DFT-LDA run on WMo3Se8 (P-6m2), +4.5% shear strain between [0001] and [11-20] finished: strain energy = 2.791 meV per atom, tangential stress = 0.970 GPa
DFT (PBEsol) run on BiAlPAs (P3m1), constrained to the InAlPAs lattice finished: average nearest-neighbor distance = 2.459 Å, ⟨d⟩ from the Bi site to its 4 NNs = 2.748 Å
PET-OMat-S (machine-learned potential) run on Al3PBiSb (P3m1) (remark: without LO-TO splitting) finished: highest Γ-point phonon frequency = 401 cm-1
DFT (PBE) run on Sc2Ti5Ni21 (P-3m1) finished: enthalpy of formation = -0.5 eV/atom
PET-OMat-S (machine-learned potential) run on In2NSb (R3m), uniaxial [11-20] strain of -0.75% finished: strain energy = 0.033 meV per atom, uniaxial stress (+ tensile, − compressive) = -0.078 GPa
DFT-LDA run on 1T-HfSe2 (P-3m1), -1.5% biaxial strain in the (0001) plane finished: strain energy = 5.209 meV per atom, mean in-plane stress (negative in compression) = -1.986 GPa
DFT (PBEsol) run on Ni15Al4Ge (P4/mmm), [110], [001] shear strain component = +0.75% finished: magnetic moment per atom = 0.1 μ_B/atom
SevenNet-l3i5 (machine-learned potential) run on HfV2MoN4 (P2/m), biaxially strained by -2.4% in the (001) plane, cell otherwise fixed finished: strain energy = 21.91 meV per atom, mean in-plane stress (negative in compression) = -16.42 GPa
HSE06@PBE run on Na4BaS2I2 (P4/mmm) finished: calculated minimum vertical band gap = 2.988 eV
DFT (PBE) run on Na4RuIrO6 (C2) finished: enthalpy of formation = -1.3 eV/atom
DFT-LDA run on HfTiN2 (P4/mmm) (remark: doubtful: it includes the strain energy of another functional's geometry) finished: enthalpy of formation = -2.1 eV/atom
DFT (PBEsol) run on GeSi2O6 (C222), uniaxial [001] strain of -1.5% finished: volume = 15 Å^3/atom
HSE06@PBE run on GeSiO4 (I41md) finished: calculated Eg = 4.6 eV
PBE+D3(BJ) run on MgCu2 (I4/mmm), uniaxial [100] strain of -1.5% finished: density of states within about 0.2 eV of the Fermi energy = 0.303 states/eV per atom, avg. Fermi velocity vF = 10.69 10⁵ m/s, uniaxial stress (+ tensile, − compressive) = 0.799 GPa
DFT (PBE) run on TaZrTiS6, sheet finished: density of states within about 0.2 eV of the Fermi energy = 0.450 states/eV per atom
PBE+D3 run on Sn3SSe5 (R3), ε_biax = -0.75% in the (0001) plane finished: hole effective mass mh* harmonically averaged over directions = 0.672 m_0, strain energy = 1.035 meV per atom, mean in-plane stress (negative in compression) = -0.833 GPa
DFT (PBEsol) run on Ba2Ta2O7 (Fd-3m) finished: average electron effective mass = 0.80 m_0
PBE0@PBE run on InGaPAs (P-4m2), ε_biax = -0.75% in the (001) plane finished: calculated Eg = 1.9 eV
DFT (PBEsol) run on TaNb7P8 (Fmm2) finished: enthalpy of formation = -1.1 eV/atom
PBE+U run on Mn2Cu5O6 (P-31m) finished: largest local magnetic moment (spin contribution) = 4.070 Bohr magnetons
PET-MAD-S 1.6+D3(BJ) (machine-learned potential) run on BiAsSeTe2 (R3m) (remark: without LO-TO splitting) finished: highest Γ-point phonon frequency = 203 cm-1
LDA (VWN) run on K4PtNi (R-3m), uniaxial [1-100] strain of +2% (remark: doubtful) finished: density of states within about 0.2 eV of the Fermi energy = 0.671 states/eV per atom, largest local magnetic moment (spin contribution) = 0.142 Bohr magnetons
DFT (PBE) run on Pd5In3 (Pbam), ε_biax = -1% in the (010) plane finished: volume = 17 Å^3/atom; vs measured: unstrained Pd5In3 (Pbam): volume 16.35 Å³/atom (diffraction)
DFT (PBEsol) run on AgMgBO3 (P63/mmc) finished: enthalpy of formation = -2.0 eV/atom
MACE-MPA-0 (machine-learned potential) run on Sc3AlO6 (R3) finished: compression modulus = 178 GPa
PBE+D3(BJ) run on WMoSe2Te2 (P3m1) finished: average electron effective mass = 0.46 m_0
r2SCAN+D3(BJ) run on YTlO3 (R32) (remark: without LO-TO splitting) finished: highest Γ-point phonon frequency = 564 cm-1
DFT (PBE) run on Na3HF2 (C2/m), -0.8% uniaxial strain along [100] (remark: doubtful) finished: hole effective mass mh* harmonically averaged over directions = 3.069 m_0
DFT (PBEsol) run on Ba3ZrTi2O9 (P4mm), at 10 GPa finished: average electron effective mass = 0.60 m_0
DFT (PBEsol) run on Ga3AlP3Sb (P3m1) finished: enthalpy of formation = -0.3 eV/atom
PBE+D3(BJ) run on WSSe (P-6m2) finished: volume = 19 Å^3/atom
PBE+U run on Zr3TiO8 (C222), ε_biax = -0.75% in the (100) plane (remark: doubtful: it includes the strain energy of another functional's geometry) finished: strain energy = 3.386 meV per atom